Relaxed structures from a DFT study of interstitial Au in AlP (F-43m)

They can include metastable forms and reference structures, such as a clean host or a free molecule. Learned potentials proposed many of the starting structures, and made any amorphous part.

A periodic cell (Al64AuP64, charge +1), relaxed in r2SCAN with forces of up to 0.15 eV/Å left:
129
Lattice="-10.9567 0 10.9567 0 10.9567 10.9567 -10.9567 10.9567 0" pbc="T T T"
Al -2.729 0.022 2.726
Al -10.954 8.239 2.725
Al -2.757 5.472 2.757
Al -5.475 8.194 2.759
Al -8.215 10.961 2.756
Al -10.954 13.703 2.755
P -4.123 4.103 4.122
P -6.855 6.838 4.117
P -9.588 9.595 4.109
P -12.32 12.332 4.113
Al -10.955 5.513 5.45
Al -5.458 0.024 5.456
Al -5.481 5.479 5.479
Al -13.696 8.236 5.469
Al -8.214 8.231 5.473
Al -2.759 8.194 5.476
Al -10.955 10.961 5.482
Al -5.481 10.959 5.479
Al -13.686 13.702 5.477
Al -10.957 16.429 5.481
P -9.598 6.875 6.833
P -12.326 9.591 6.85
P -6.849 9.595 6.847
P -15.049 12.325 6.844
P -9.587 12.333 6.845
P -6.866 4.099 6.863
P -4.12 6.837 6.854
P -12.325 15.068 6.852
Al -8.22 5.555 8.216
Al -10.958 8.231 8.223
Al -5.476 8.23 8.212
Al -13.687 10.956 8.224
Al -8.217 10.966 8.215
Al -2.757 10.962 8.213
Al -16.355 13.707 8.232
Al -10.953 13.697 8.218
Al -13.683 16.444 8.218
Al -8.217 16.43 8.216
Al -10.958 19.152 8.216
Au -8.516 2.322 8.525
P -9.635 4.232 9.626
P -12.333 6.851 9.585
P -6.838 6.873 9.595
P -15.052 9.566 9.586
P -9.589 9.6 9.587
P -4.111 9.595 9.585
P -12.326 12.329 9.588
P -6.847 12.333 9.584
P -15.038 15.088 9.602
P -9.589 15.068 9.587
P -12.324 17.808 9.592
P -17.622 12.301 9.705
Al -10.946 0.027 10.943
Al -11.038 5.524 11.038
Al -5.453 5.512 10.953
Al -13.693 8.206 10.968
Al -8.225 8.231 10.956
Al -2.728 8.239 10.951
Al -10.961 10.959 10.959
Al -5.483 10.961 10.952
Al -13.687 13.691 10.963
Al -8.219 13.697 10.951
Al -2.755 13.703 10.952
Al -10.957 16.433 10.956
Al -5.481 16.43 10.955
Al -8.217 19.152 10.957
Al -16.364 10.838 11.061
Al -19.124 13.737 11.083
P -12.351 4.094 12.35
P -15.069 6.838 12.33
P -9.586 6.851 12.332
P -12.327 9.583 12.327
P -6.852 9.592 12.323
P -20.537 12.337 12.336
P -15.059 12.322 12.34
P -9.59 12.329 12.324
P -4.115 12.334 12.317
P -12.33 15.07 12.328
P -6.853 15.068 12.323
P -15.052 17.833 12.325
P -9.594 17.808 12.324
P -12.313 20.573 12.31
P -17.824 9.552 12.358
P -17.757 15.121 12.362
Al -8.215 5.498 13.714
Al -10.968 8.206 13.693
Al -5.473 8.235 13.693
Al -13.698 10.942 13.698
Al -8.226 10.956 13.685
Al -16.422 13.697 13.712
Al -10.965 13.691 13.684
Al -5.479 13.703 13.684
Al -13.694 16.449 13.691
Al -8.219 16.444 13.681
P -6.847 12.326 15.047
P -9.605 15.089 15.035
P -12.329 17.833 15.048
P -12.331 6.838 15.069
P -15.07 9.582 15.07
P -9.587 9.568 15.052
P -17.802 12.334 15.066
P -12.34 12.323 15.058
P -20.537 15.073 15.065
P -15.065 15.083 15.062
P -17.796 17.819 15.064
P -15.054 20.566 15.05
Al -11.059 10.842 16.366
Al -19.172 13.701 16.438
Al -13.714 13.697 16.419
Al -8.234 13.708 16.353
Al -16.436 16.442 16.435
Al -19.178 19.16 16.427
P -9.703 12.306 17.625
P -12.358 9.553 17.822
P -15.068 12.334 17.799
P -17.803 15.072 17.801
P -12.365 15.121 17.753
P -20.541 17.801 17.802
P -15.065 17.82 17.794
P -17.764 20.525 17.762
Al -11.083 13.742 19.123
Al -19.15 21.769 19.146
Al -16.439 13.701 19.17
Al -13.715 16.455 19.17
Al -16.428 19.16 19.177
P -12.337 12.338 20.534
P -15.067 15.074 20.535
P -17.804 17.802 20.54
P -20.55 20.528 20.549

A periodic cell (Al64AuP64, charge +1), relaxed in r2SCAN:
129
Lattice="-10.9567 0 10.9567 0 10.9567 10.9567 -10.9567 10.9567 0" pbc="T T T"
Al -2.706 2.712 0.013
Al -5.358 5.366 0.079
Al -8.222 8.238 0.069
Al -8.206 5.476 2.749
Al -5.479 8.213 2.747
Al -10.953 13.669 2.73
Al -5.462 2.723 2.754
Al -2.728 5.467 2.753
Al -10.96 8.22 2.751
Al -8.221 10.963 2.756
P -4.102 4.101 4.115
P -6.842 6.845 4.114
P -9.586 9.585 4.116
P -12.324 12.314 4.108
Al -5.44 0.009 5.436
Al -0.043 5.369 5.411
Al -8.215 2.748 5.478
Al -10.953 5.484 5.478
Al -5.472 5.473 5.481
Al -13.686 8.216 5.481
Al -8.216 8.213 5.482
Al -2.745 8.218 5.475
Al -10.959 10.947 5.481
Al -5.479 10.944 5.474
Al -13.701 13.672 5.475
Al -8.226 13.66 5.481
P -6.848 4.113 6.848
P -4.106 6.847 6.845
P -6.845 9.581 6.849
P -9.587 6.85 6.851
P -12.327 9.586 6.853
P -15.073 12.319 6.85
P -9.586 12.307 6.856
P -12.339 15.036 6.85
Al -8.228 0.039 8.222
Al -5.48 2.746 8.215
Al -10.959 2.75 8.221
Al -13.678 5.479 8.222
Al -8.218 5.48 8.219
Al -2.739 5.477 8.209
Al -10.957 8.214 8.221
Al -5.475 8.213 8.218
Al -16.331 8.262 8.239
Al -8.214 10.938 8.223
Al -13.684 10.968 8.215
Al -2.763 10.981 8.223
Al -5.449 13.645 8.227
Al -10.97 13.662 8.203
Al -8.023 16.107 8.474
P -9.588 4.114 9.59
P -12.324 6.848 9.596
P -6.851 6.851 9.586
P -15.043 9.632 9.622
P -9.59 9.582 9.591
P -4.111 9.589 9.586
P -17.807 12.342 9.591
P -12.332 12.331 9.595
P -6.848 12.316 9.592
P -9.645 15.009 9.647
P -15.066 15.073 9.579
P -12.324 17.813 9.568
Al -5.481 5.48 10.95
Al -2.74 8.217 10.947
Al -8.221 2.748 10.961
Al -10.956 5.474 10.963
Al -13.689 8.215 10.963
Al -8.22 8.215 10.958
Al -16.443 10.987 10.975
Al -10.962 10.952 10.953
Al -5.472 10.95 10.961
Al -13.701 13.711 10.956
Al -8.21 13.666 10.978
Al -10.975 16.469 10.972
Al -10.948 21.9 10.955
P -12.318 4.102 12.336
P -9.594 6.852 12.329
P -12.339 9.596 12.325
P -6.85 9.592 12.321
P -20.538 12.314 12.317
P -9.608 12.344 12.316
P -4.1 12.318 12.33
P -15.069 12.352 12.335
P -6.841 15.042 12.343
P -17.807 15.075 12.324
P -12.34 15.089 12.325
P -15.067 17.809 12.315
P -9.588 17.802 12.345
P -12.319 20.533 12.319
P -15.042 6.845 12.351
P -17.796 9.611 12.35
Al -8.221 5.481 13.686
Al -10.972 8.222 13.682
Al -5.479 8.216 13.678
Al -13.704 10.97 13.695
Al -8.21 11.002 13.651
Al -16.443 13.715 13.705
Al -10.966 13.721 13.691
Al -13.712 16.446 13.702
Al -13.683 21.902 13.688
P -9.644 9.702 14.974
P -20.522 15.03 15.045
P -12.327 6.845 15.064
P -15.063 9.586 15.057
P -17.798 12.326 15.069
P -6.848 12.327 15.068
P -12.35 12.365 15.053
P -15.096 15.101 15.082
P -9.585 15.071 15.064
P -17.822 17.824 15.052
P -12.329 17.805 15.068
P -15.054 20.528 15.052
Al -8.287 8.324 16.247
Al -10.986 11.006 16.427
Al -13.711 13.725 16.432
Al -16.462 16.469 16.455
P -20.829 18.015 17.507
P -12.382 9.653 17.782
P -15.064 12.325 17.786
P -9.595 12.345 17.8
P -17.768 14.995 17.803
P -12.324 15.074 17.802
P -15.056 17.807 17.814
P -17.811 20.593 17.783
Au -18.872 18.387 18.733
Al -11.048 8.287 19.139
P -12.31 12.314 20.542
P -15.022 15.023 20.533
P -20.535 20.527 20.529
P -17.655 17.821 20.741

A periodic cell (Al27AuP27, charge +2, net moment 1 μB), relaxed in r2SCAN:
55
Lattice="-8.2175 0 8.2175 0 8.2175 8.2175 -8.2175 8.2175 0" pbc="T T T"
Al -5.49 2.75 2.745
Al -2.745 5.5 2.821
Al -5.54 8.279 2.812
Al -8.145 10.88 2.831
P -4.125 4.105 4.118
P -6.856 6.823 4.119
P -9.617 9.575 4.124
Al -8.163 8.279 5.437
Al -5.544 10.896 5.431
Al -8.23 2.753 5.483
Al -2.744 2.761 5.49
Al -5.475 5.486 5.501
Al -0.018 5.485 5.493
Al -2.744 8.213 5.503
P -9.565 6.931 6.799
P -12.361 9.616 6.833
P -6.86 4.108 6.85
P -4.112 6.846 6.863
P -6.854 9.582 6.884
P -9.598 12.334 6.857
Al -5.487 2.765 8.23
Al -8.161 5.501 8.23
Al -2.748 5.481 8.229
Al -5.472 8.212 8.232
Al -0.022 8.216 8.224
Al -10.977 8.328 8.219
Al -2.744 10.895 8.23
Al -8.232 10.979 8.224
Al -5.56 13.725 8.217
Au -10.932 5.444 8.26
P -12.39 6.929 9.635
P -6.853 6.868 9.614
P -15.068 9.577 9.575
P -9.585 9.608 9.606
P -4.128 9.587 9.607
P -12.336 12.333 9.596
P -6.859 12.328 9.598
P -9.6 15.066 9.591
P -9.512 4.026 9.686
Al -5.482 5.485 10.956
Al -8.222 8.243 10.971
Al -2.75 8.215 10.951
Al -10.969 10.977 10.96
Al -8.238 13.704 10.953
P -9.578 6.87 12.343
P -12.31 9.582 12.338
P -6.864 9.613 12.33
P -15.067 12.345 12.342
P -9.595 12.328 12.331
P -12.361 15.092 12.32
Al -10.976 13.724 13.629
Al -5.503 8.245 13.689
P -12.402 12.278 15.005
P -15.089 15.091 15.049
P -9.585 9.588 15.063

A periodic cell (Al27AuP27, charge +2, net moment 1 μB), relaxed in r2SCAN with forces of up to 0.12 eV/Å left:
55
Lattice="-8.2175 0 8.2175 0 8.2175 8.2175 -8.2175 8.2175 0" pbc="T T T"
Al -5.486 2.826 2.699
Al -10.883 8.23 2.716
Al -5.488 8.189 2.718
Al -8.215 10.923 2.717
P -4.105 4.109 4.092
P -6.863 6.826 4.084
P -9.598 9.588 4.111
Al -5.494 5.467 5.445
Al -8.229 8.192 5.442
Al -2.766 8.193 5.449
Al -2.753 2.744 5.469
Al -0.022 5.463 5.471
Al -13.689 8.197 5.536
Al -5.491 10.918 5.453
P -6.836 4.054 6.806
P -9.593 6.822 6.822
P -4.13 6.819 6.827
P -12.313 9.575 6.842
P -6.903 9.585 6.815
P -9.616 12.326 6.837
Al -8.274 5.373 8.108
Al -5.503 8.23 8.1
Al -2.766 5.465 8.207
Al -10.966 8.186 8.202
Al -13.701 10.921 8.207
Al -8.251 10.959 8.195
Al -8.214 16.411 8.205
P -6.971 6.752 9.508
P -4.079 9.698 9.495
P -6.88 12.333 9.543
P -9.591 4.069 9.572
P -12.334 6.825 9.564
P -15.072 9.556 9.57
P -9.613 9.575 9.551
P -12.338 12.293 9.567
P -9.603 15.043 9.563
Au -5.316 8.043 10.779
Al -10.964 5.467 10.921
Al -8.307 8.193 10.924
Al -10.981 10.921 10.935
Al -8.228 13.689 10.935
Al -13.725 13.578 10.95
P -9.611 6.812 12.315
P -12.345 9.556 12.304
P -6.85 9.566 12.294
P -15.103 12.284 12.337
P -9.574 12.269 12.282
P -12.284 14.957 12.428
Al -8.223 10.936 13.672
Al -10.877 13.582 13.726
P -9.57 9.531 15.016
P -12.343 12.286 15.039
P -15.079 15.03 15.053
Al -10.873 10.981 16.322
Al -13.692 13.683 16.413

A periodic cell (Al27AuP27, charge +2, net moment 1 μB), relaxed in HSE06 with forces of up to 0.11 eV/Å left:
55
Lattice="-8.2175 0 8.2175 0 8.2175 8.2175 -8.2175 8.2175 0" pbc="T T T"
Al -2.757 2.757 0
Al -2.759 0.031 2.727
Al -0.048 2.743 2.747
Al -2.787 5.47 2.749
Al -5.567 8.201 2.752
P -4.152 4.105 4.106
P -6.926 6.829 4.132
P -9.64 9.608 4.109
Al -2.787 2.748 5.478
Al -5.482 5.481 5.473
Al -0.065 5.471 5.474
Al -2.789 8.191 5.471
Al -8.233 8.313 5.471
Al -5.553 10.968 5.458
Au -8.927 5.118 5.613
Al -11.307 5.764 5.717
P -12.402 9.597 6.825
P -9.645 12.327 6.842
P -6.847 4.098 6.862
P -4.151 6.849 6.85
P -6.865 9.61 6.866
P -9.556 7.004 6.989
Al -2.789 5.467 8.199
Al -5.492 8.23 8.211
Al -0.055 8.195 8.213
Al -8.285 10.954 8.189
Al -5.567 13.702 8.218
Al -8.204 5.478 8.342
Al -11.149 8.251 8.29
Al -13.749 10.895 8.264
P -9.639 9.549 9.548
P -9.63 4.116 9.599
P -12.424 6.814 9.619
P -6.84 6.883 9.614
P -15.148 9.564 9.601
P -4.124 9.601 9.568
P -12.395 12.328 9.563
P -6.878 12.285 9.554
P -9.662 15.069 9.569
Al -8.224 13.723 10.837
Al -8.289 8.187 10.948
Al -11.15 10.821 10.857
Al -5.483 10.964 10.934
Al -5.538 5.449 10.964
P -9.442 12.001 11.982
P -9.642 6.84 12.322
P -6.859 9.557 12.252
P -15.127 12.337 12.326
P -12.411 15.121 12.275
P -12.417 9.55 12.351
Al -5.562 8.223 13.7
Al -8.19 10.773 13.733
P -15.127 15.06 15.05
P -9.656 9.557 15.074
P -12.409 12.313 15.083

A periodic cell (Al27AuP27, charge +1), relaxed in HSE06 with forces of up to 0.10 eV/Å left:
55
Lattice="-8.2175 0 8.2175 0 8.2175 8.2175 -8.2175 8.2175 0" pbc="T T T"
Al -2.629 2.605 0.058
Al -5.445 5.475 0.064
Al -5.465 2.735 2.743
Al -2.739 5.46 2.745
Al -8.252 10.827 2.65
Al -8.201 5.461 2.753
Al -5.469 8.198 2.752
P -4.107 4.104 4.11
P -6.838 6.839 4.111
P -9.593 9.562 4.108
Al -0.059 5.485 5.448
Al -5.479 0.051 5.47
Al -8.21 2.746 5.479
Al -2.737 2.737 5.47
Al -5.473 5.468 5.479
Al -8.203 8.208 5.465
Al -2.747 8.201 5.477
Al -5.508 10.78 5.532
Al -10.806 5.531 5.551
P -6.845 4.11 6.847
P -4.109 6.842 6.844
P -12.324 9.606 6.846
P -9.593 12.329 6.838
P -9.547 6.923 6.912
P -6.902 9.565 6.902
Al -5.474 2.745 8.21
Al -8.217 5.46 8.214
Al -2.748 5.464 8.205
Al -5.461 8.214 8.208
Al -10.974 8.258 8.247
Al -8.239 10.992 8.241
P -6.92 6.93 9.535
P -15.031 9.537 9.548
P -9.577 4.095 9.595
P -12.306 6.861 9.61
P -9.612 9.636 9.606
P -4.099 9.559 9.605
P -12.347 12.347 9.586
P -6.836 12.324 9.599
P -9.545 15.018 9.552
Al -5.554 5.547 10.802
Al -10.872 16.418 10.886
Al -8.249 8.261 10.968
Al -10.985 10.993 10.979
P -15.24 12.336 12.174
P -9.609 6.868 12.308
P -12.326 9.577 12.331
P -6.854 9.611 12.321
P -9.588 12.34 12.344
P -12.307 15.17 12.273
Au -13.285 13.162 13.308
P -9.541 9.536 15.039
P -15.024 15.023 15.03
P -12.177 12.303 15.257
Al -16.396 16.381 16.404

A periodic cell (Al27AuP27, charge -1), relaxed in HSE06:
55
Lattice="-8.2175 0 8.2175 0 8.2175 8.2175 -8.2175 8.2175 0" pbc="T T T"
Al -2.704 2.7 0.012
Al -5.467 5.468 0.021
Al -2.708 0.008 2.712
Al -5.476 2.732 2.745
Al -0.008 2.701 2.709
Al -8.171 5.485 2.737
Al -5.475 8.18 2.744
P -4.106 4.111 4.109
P -6.851 6.86 4.129
P -9.589 9.59 4.098
Al -5.462 0.015 5.466
Al -8.192 2.744 5.474
Al -10.805 5.532 5.53
Al -5.479 5.478 5.484
Al -0.019 5.467 5.471
Al -8.237 8.221 5.479
Al -2.743 8.184 5.477
Al -10.959 10.949 5.481
Al -5.561 10.773 5.566
P -9.59 12.328 6.842
P -6.859 4.122 6.86
P -9.569 6.926 6.93
P -4.126 6.864 6.855
P -12.333 9.588 6.851
P -6.953 9.54 6.955
Al -5.474 2.743 8.194
Al -8.226 5.473 8.232
Al -2.734 5.486 8.175
Al -5.477 8.218 8.242
Al -10.96 8.29 8.287
Al -8.289 10.965 8.291
P -12.336 12.364 9.47
P -9.586 4.099 9.59
P -12.322 6.851 9.584
P -6.926 6.921 9.581
P -15.044 9.568 9.571
P -4.096 9.587 9.59
P -6.838 12.327 9.591
P -9.564 15.052 9.568
P -9.69 9.703 9.692
Al -5.519 5.527 10.809
Al -10.954 5.481 10.958
Al -8.285 8.29 10.966
Al -11.14 11.142 11.141
P -9.583 6.851 12.326
P -6.848 9.589 12.335
P -15.19 12.297 12.314
P -9.473 12.368 12.34
P -12.301 15.187 12.304
P -12.365 9.487 12.364
Au -12.68 12.628 12.691
P -9.569 9.57 15.045
P -15.04 15.042 15.042
P -12.308 12.297 15.194
Al -16.41 16.408 16.412

A periodic cell (Al27AuP27, net moment 1 μB), relaxed in HSE06:
55
Lattice="-8.2175 0 8.2175 0 8.2175 8.2175 -8.2175 8.2175 0" pbc="T T T"
Al -2.685 2.681 0.016
Al -5.467 5.47 0.022
Al -5.47 2.736 2.746
Al -0.01 2.683 2.693
Al -8.185 5.478 2.743
Al -2.739 5.472 2.745
Al -10.909 8.22 2.697
Al -5.476 8.188 2.744
P -4.111 4.113 4.115
P -6.851 6.855 4.125
P -9.587 9.585 4.101
Al -5.472 0.012 5.475
Al -8.195 2.738 5.483
Al -2.74 2.736 5.476
Al -5.481 5.479 5.486
Al -0.018 5.472 5.472
Al -8.227 8.222 5.475
Al -2.741 8.189 5.483
Al -10.784 5.556 5.565
Al -5.563 10.771 5.573
P -12.33 9.594 6.845
P -9.591 12.329 6.841
P -6.855 4.121 6.859
P -9.555 6.941 6.943
P -4.122 6.857 6.857
P -6.946 9.55 6.949
Al -5.478 2.737 8.199
Al -8.225 5.466 8.229
Al -2.737 5.479 8.191
Al -5.471 8.223 8.232
Al -10.979 8.283 8.282
Al -8.28 10.982 8.284
P -12.353 12.362 9.521
P -9.586 4.1 9.591
P -12.322 6.846 9.594
P -6.941 6.941 9.559
P -15.044 9.56 9.567
P -4.097 9.584 9.591
P -6.838 12.327 9.596
P -9.561 15.044 9.566
P -9.67 9.679 9.673
Al -5.56 5.557 10.787
Al -8.278 8.283 10.984
Al -11.072 11.07 11.074
P -9.591 6.848 12.327
P -6.843 9.595 12.334
P -15.179 12.302 12.289
P -12.301 15.172 12.299
P -12.359 9.525 12.363
P -9.519 12.361 12.356
Au -12.741 12.716 12.747
P -9.561 9.56 15.048
P -15.037 15.033 15.042
P -12.285 12.297 15.185
Al -16.405 16.4 16.411

A periodic cell (Al27AuP27, charge +3), relaxed in HSE06 with forces of up to 0.13 eV/Å left:
55
Lattice="-8.2175 0 8.2175 0 8.2175 8.2175 -8.2175 8.2175 0" pbc="T T T"
Al -0.075 0.096 0.078
Al -2.685 2.691 0.064
Al -5.49 5.5 0.095
Al -2.672 0.09 2.676
Al -0.058 2.696 2.688
Al -5.471 2.755 2.749
Al -8.202 5.482 2.758
Al -2.748 5.473 2.751
Al -5.479 8.2 2.756
P -4.111 4.103 4.113
P -6.841 6.831 4.118
P -9.578 9.576 4.137
Al -5.482 0.124 5.48
Al -8.214 2.755 5.489
Al -2.746 2.756 5.473
Al -10.871 5.497 5.472
Al -5.479 5.471 5.482
Al -0.092 5.504 5.493
Al -8.204 8.2 5.482
Al -2.753 8.201 5.481
Al -5.477 10.854 5.482
P -6.849 4.102 6.849
P -4.115 6.832 6.844
P -9.58 6.852 6.869
P -12.309 9.593 6.868
P -6.863 9.558 6.865
P -9.593 12.301 6.861
Al -5.488 2.755 8.213
Al -8.212 5.474 8.21
Al -2.754 5.482 8.205
Al -10.947 8.228 8.23
Al -5.479 8.2 8.206
Al -8.218 10.949 8.222
P -9.588 4.115 9.59
P -12.307 6.852 9.6
P -6.871 6.854 9.576
P -15.043 9.579 9.602
P -9.588 9.59 9.588
P -4.134 9.575 9.582
P -12.317 12.301 9.582
P -6.858 12.301 9.597
P -9.589 15.028 9.592
Al -5.471 5.501 10.865
Al -8.229 8.229 10.948
Al -10.955 10.951 10.958
P -9.598 6.852 12.308
P -12.31 9.558 12.312
P -6.869 9.597 12.309
P -15.103 12.244 12.284
P -9.581 12.303 12.318
P -12.268 15.121 12.262
Au -13.707 13.735 13.709
P -9.6 9.579 15.045
P -12.284 12.242 15.109
P -15.135 15.13 15.138

A periodic cell (Al27AuP27, charge +2, net moment 1 μB), relaxed in DD-RSH-CAM:
55
Lattice="-8.2175 0 8.2175 0 8.2175 8.2175 -8.2175 8.2175 0" pbc="T T T"
Al -2.755 2.756 0.001
Al -2.758 0.031 2.727
Al -0.048 2.743 2.746
Al -2.787 5.469 2.749
Al -5.567 8.201 2.753
P -4.153 4.107 4.107
P -6.926 6.83 4.131
P -9.64 9.609 4.11
Al -2.787 2.748 5.477
Al -5.486 5.479 5.475
Al -0.065 5.471 5.474
Al -2.789 8.191 5.471
Al -8.234 8.311 5.472
Al -5.553 10.968 5.457
Au -8.929 5.121 5.611
Al -11.309 5.771 5.72
P -4.152 6.849 6.849
P -12.401 9.597 6.824
P -9.645 12.327 6.842
P -6.847 4.094 6.866
P -6.865 9.61 6.865
P -9.56 7.009 6.995
Al -2.79 5.467 8.199
Al -5.492 8.229 8.211
Al -0.055 8.196 8.212
Al -8.285 10.953 8.188
Al -5.566 13.703 8.218
Al -8.202 5.48 8.342
Al -11.151 8.255 8.293
Al -13.748 10.893 8.265
P -9.637 9.55 9.548
P -9.628 4.117 9.598
P -12.423 6.814 9.62
P -6.839 6.884 9.615
P -15.147 9.564 9.602
P -4.124 9.601 9.568
P -12.395 12.329 9.562
P -6.877 12.283 9.553
P -9.662 15.069 9.568
Al -8.225 13.721 10.837
Al -8.29 8.186 10.949
Al -11.151 10.82 10.856
Al -5.482 10.964 10.935
Al -5.538 5.447 10.964
P -9.443 11.995 11.978
P -6.856 9.554 12.25
P -9.643 6.84 12.322
P -15.128 12.337 12.326
P -12.411 15.121 12.273
P -12.417 9.55 12.351
Al -5.561 8.222 13.7
Al -8.187 10.772 13.729
P -15.127 15.06 15.05
P -9.654 9.559 15.072
P -12.406 12.312 15.082

A periodic cell (Al27AuP27, charge +1), relaxed in DD-RSH-CAM:
55
Lattice="-8.2175 0 8.2175 0 8.2175 8.2175 -8.2175 8.2175 0" pbc="T T T"
Al -2.63 2.607 0.058
Al -5.447 5.475 0.068
Al -5.462 2.733 2.743
Al -8.197 5.465 2.748
Al -2.736 5.461 2.743
Al -10.875 8.205 2.67
Al -5.473 8.194 2.749
Al -8.253 10.829 2.65
P -4.105 4.107 4.109
P -6.842 6.841 4.116
P -9.589 9.561 4.107
Al -5.477 0.055 5.47
Al -8.208 2.743 5.481
Al -2.737 2.734 5.466
Al -10.807 5.527 5.548
Al -5.474 5.468 5.48
Al -0.063 5.485 5.45
Al -8.204 8.21 5.47
Al -2.744 8.198 5.48
Al -5.503 10.782 5.526
P -6.849 4.114 6.849
P -4.113 6.844 6.846
P -12.32 9.606 6.85
P -9.595 12.323 6.838
P -9.55 6.918 6.908
P -6.896 9.572 6.897
Al -5.478 2.743 8.208
Al -8.218 5.463 8.217
Al -2.744 5.467 8.202
Al -5.465 8.216 8.208
Al -10.968 8.258 8.248
Al -8.242 10.986 8.242
P -6.914 6.926 9.539
P -15.035 9.536 9.548
P -9.576 4.094 9.592
P -12.303 6.863 9.609
P -9.622 9.645 9.616
P -4.1 9.559 9.6
P -12.345 12.346 9.577
P -6.837 12.318 9.599
P -9.547 15.025 9.553
Al -5.55 5.541 10.803
Al -8.252 8.261 10.963
Al -10.991 11.001 10.988
P -15.246 12.335 12.177
P -9.608 6.869 12.306
P -12.326 9.568 12.329
P -6.856 9.609 12.317
P -9.577 12.341 12.342
P -12.307 15.174 12.274
Au -13.288 13.164 13.309
P -9.54 9.535 15.044
P -15.021 15.021 15.027
P -12.181 12.304 15.261
Al -16.392 16.377 16.401

A periodic cell (Al27AuP27, charge -1), relaxed in DD-RSH-CAM with forces of up to 0.11 eV/Å left:
55
Lattice="-8.2175 0 8.2175 0 8.2175 8.2175 -8.2175 8.2175 0" pbc="T T T"
Al -2.703 2.698 0.013
Al -5.467 5.468 0.022
Al -2.708 0.01 2.711
Al -5.476 2.731 2.745
Al -0.01 2.7 2.708
Al -8.172 5.484 2.739
Al -5.474 8.181 2.746
P -4.106 4.111 4.109
P -6.851 6.86 4.129
P -9.589 9.59 4.098
Al -5.462 0.015 5.466
Al -8.194 2.746 5.474
Al -10.807 5.536 5.535
Al -5.478 5.478 5.484
Al -0.019 5.467 5.47
Al -8.237 8.221 5.478
Al -2.745 8.185 5.476
Al -10.96 10.949 5.481
Al -5.564 10.774 5.57
P -9.591 12.329 6.841
P -6.858 4.122 6.859
P -9.567 6.927 6.931
P -4.127 6.864 6.855
P -12.334 9.589 6.852
P -6.955 9.538 6.956
Al -5.474 2.744 8.196
Al -8.226 5.471 8.232
Al -2.735 5.486 8.177
Al -5.476 8.218 8.242
Al -10.962 8.289 8.285
Al -8.287 10.967 8.289
P -12.337 12.365 9.477
P -9.587 4.1 9.59
P -12.322 6.851 9.585
P -6.927 6.923 9.579
P -15.044 9.568 9.572
P -4.096 9.588 9.589
P -6.838 12.328 9.592
P -9.565 15.052 9.569
P -9.684 9.697 9.686
Al -5.524 5.531 10.811
Al -10.955 5.481 10.959
Al -8.283 8.289 10.968
Al -11.131 11.132 11.132
P -9.584 6.852 12.326
P -6.849 9.59 12.336
P -15.191 12.296 12.312
P -9.481 12.37 12.341
P -12.3 15.187 12.303
P -12.366 9.495 12.364
Au -12.675 12.622 12.685
P -9.569 9.57 15.044
P -15.039 15.041 15.041
P -12.306 12.296 15.195
Al -16.41 16.407 16.412

A periodic cell (Al27AuP27, net moment 1 μB), relaxed in DD-RSH-CAM:
55
Lattice="-8.2175 0 8.2175 0 8.2175 8.2175 -8.2175 8.2175 0" pbc="T T T"
Al -2.684 2.68 0.018
Al -5.466 5.469 0.022
Al -2.692 0.004 2.697
Al -5.47 2.735 2.746
Al -0.012 2.682 2.692
Al -8.187 5.477 2.744
Al -2.74 5.472 2.746
Al -5.476 8.189 2.746
P -4.111 4.113 4.115
P -6.851 6.855 4.125
P -9.587 9.585 4.102
Al -5.471 0.012 5.475
Al -8.197 2.739 5.483
Al -2.741 2.735 5.476
Al -5.48 5.479 5.486
Al -0.018 5.471 5.471
Al -8.227 8.221 5.474
Al -2.742 8.191 5.482
Al -10.786 5.559 5.569
Al -5.567 10.773 5.577
P -12.332 9.595 6.846
P -9.592 12.33 6.841
P -6.854 4.121 6.858
P -9.553 6.942 6.944
P -4.122 6.857 6.857
P -6.948 9.548 6.95
Al -5.478 2.738 8.201
Al -8.225 5.465 8.229
Al -2.739 5.478 8.192
Al -5.47 8.223 8.232
Al -10.981 8.281 8.28
Al -8.278 10.983 8.282
P -12.354 12.363 9.526
P -9.586 4.101 9.591
P -12.322 6.847 9.594
P -6.942 6.942 9.556
P -15.044 9.56 9.567
P -4.098 9.585 9.591
P -6.838 12.328 9.597
P -9.561 15.044 9.566
P -9.665 9.674 9.667
Al -5.564 5.561 10.788
Al -8.277 8.282 10.985
Al -11.064 11.062 11.067
P -9.592 6.849 12.328
P -6.843 9.596 12.335
P -15.181 12.3 12.287
P -12.299 15.174 12.298
P -12.36 9.531 12.364
P -9.525 12.362 12.357
Au -12.735 12.71 12.741
P -9.561 9.56 15.048
P -15.036 15.033 15.042
P -12.283 12.295 15.186
Al -16.405 16.399 16.411

A periodic cell (Al27AuP27, charge +3), relaxed in DD-RSH-CAM with forces of up to 0.11 eV/Å left:
55
Lattice="-8.2175 0 8.2175 0 8.2175 8.2175 -8.2175 8.2175 0" pbc="T T T"
Al -0.075 0.096 0.078
Al -2.684 2.691 0.065
Al -5.49 5.5 0.095
Al -2.672 0.09 2.675
Al -0.059 2.695 2.687
Al -5.471 2.755 2.749
Al -8.203 5.482 2.757
Al -2.748 5.474 2.751
Al -5.479 8.201 2.756
P -4.111 4.103 4.113
P -6.842 6.831 4.118
P -9.578 9.576 4.136
Al -5.481 0.124 5.48
Al -8.214 2.755 5.489
Al -2.746 2.756 5.473
Al -10.871 5.497 5.472
Al -5.479 5.471 5.482
Al -0.092 5.503 5.494
Al -8.204 8.2 5.482
Al -2.753 8.202 5.482
Al -5.477 10.857 5.481
P -6.849 4.102 6.849
P -4.115 6.831 6.844
P -9.579 6.852 6.868
P -12.309 9.594 6.868
P -6.863 9.558 6.865
P -9.594 12.3 6.861
Al -5.488 2.755 8.213
Al -8.212 5.474 8.21
Al -2.753 5.483 8.205
Al -10.947 8.228 8.23
Al -5.479 8.201 8.206
Al -8.218 10.95 8.222
P -9.588 4.115 9.589
P -12.307 6.852 9.601
P -6.871 6.853 9.575
P -15.044 9.579 9.602
P -9.588 9.589 9.588
P -4.134 9.574 9.582
P -12.316 12.301 9.581
P -6.859 12.301 9.597
P -9.589 15.028 9.592
Al -5.471 5.501 10.866
Al -8.229 8.229 10.948
Al -10.955 10.951 10.958
P -9.599 6.853 12.308
P -12.311 9.558 12.312
P -6.869 9.597 12.309
P -15.107 12.242 12.28
P -9.581 12.303 12.317
P -12.266 15.123 12.26
Au -13.707 13.734 13.709
P -9.599 9.578 15.046
P -12.28 12.24 15.113
P -15.137 15.132 15.14
